Calculated properties

formula & symmetry & system & theory & average volume per atom [Å³ per atom] & expt. \\
\hline
monoclinic InTaO4 & - & - & PBEsol & 12.1 & volume = 11.98 Å³/atom (diffraction) \\
HfZrCl8 & P2 & - & LDA & 24.3 & - \\
Zn4S3Se & P3m1 & (11-20) plane strained biaxially by +0.5% & PBEsol & 20.1 & - \\
ZrTi3Si8 & Amm2 & - & PBE & 15.0 & - \\
In4Se3S & R3m & (0001) plane strained biaxially by -0.8% & PBE+D3(BJ) & 28.3 & - \\
Rb2LiVO4 & Cmc2_1 & - & PBE+U & 17.9 & volume = 17.05 Å³/atom (diffraction) \\
Hf3SnO8 & Pmm2 & +1% uniaxial strain parallel to [100] & PBE & 11.5 & - \\
MnMoC2 & P6_3/mmc & at p = 3 GPa & r2SCAN & 9.1 & - \\
TiN & - & +3% uniaxial strain parallel to [001] & PBE & 9.8 & unstrained TiN (Fm-3m): volume = 9.51 Å³/atom (diffraction) \\
cubic SrTiO3 & Pm-3m & (110) plane strained biaxially by +1.6% & PBEsol & 12.1 & unstrained SrTiO3 (Pm-3m): volume = 11.91 Å³/atom (diffraction) \\
NbTiMoN3 & Amm2 & (001) plane strained biaxially by +0.8% & LDA & 9.9 & - \\
SnGeSi6 & Pm & - & PBEsol & 21.9 & - \\
VSSe & P3m1 & (0001) plane strained biaxially by +0.8% & PBE+D3(BJ) & 17.5 & - \\
Pb2ZrHfO6 & R3m & +1.6% uniaxial strain parallel to [0001] & LDA & 14.1 & - \\
LiCdPO4 & I-4 & (110) plane strained biaxially by +1.6% & MACE-MPA-0 (machine-learned potential) & 14.0 & unstrained LiCdPO4 (Pna21): volume = 11.54 Å³/atom (diffraction) \\
Sr3SiS & P3m1 & at p = 4 GPa & PBEsol & 28.2 & - \\
Hf5NbN6 & P-3m1 & - & PET-OMAD-S (machine-learned potential) & 11.2 & - \\
InGaNSb & P3m1 & -1% biaxial strain in the (0001) plane & PBEsol & 21.2 & - \\
ZrTi2Cd2Sn2 & Fmmm & - & PBE & 20.7 & - \\
tetragonal LLTO (LiLaTi2O6) & - & - & r2SCAN & 11.6 & - \\
SiWO5 & I4mm & - & PET-OMAD-S+D3(BJ) (machine-learned potential) & 14.6 & - \\
Mo2SeTe3 & P3m1 & - & rev-vdW-DF2 & 24.0 & - \\
Sn3Ge3N8 & Pm & (001) plane strained biaxially by +2% & PBEsol & 14.5 & - \\
CoNi3Si2 & P2_1/m & - & PET-OMat-S (machine-learned potential) & 10.9 & - \\